Crystal, Symmetry, Theory, Average volume per atom [Å3/atom], observed
TiIrSi2, Pmc21, r2SCAN, 14.1, -
In2GaSb3, Cc, PET-OMAD-S (machine-learned potential), 32.4, -
Ga2AlP2As, Cm, PBEsol, 21.0, -
ordered K0.5Na0.5Li3PbO4, P1, r2SCAN+rVV10, 11.8, -
ordered InP0.6As0.4, R3m, PET-OMat-S (machine-learned potential), 27.7, -
Sr2RuSnO6, I4/m, MACE-MPA-0 (machine-learned potential), 13.2, -
VNiP, F-43m, PBEsol, 13.0, -
Al8C3Ge3, Cm, PBE, 16.4, -
tetragonal BaPbO3, I4/mcm, SevenNet-l3i5 (machine-learned potential), 16.5, BaPbO3 (C2/m): volume 15.47 Å³/atom (diffraction)
Sb2Te3, R-3m, PBE+D3(BJ), 31.5, volume 31.24 Å³/atom (diffraction)
RbBa3, P63/mmc, RPBE, 63.3, -
Sn2SiGe, P-4m2, PBEsol, 27.8, -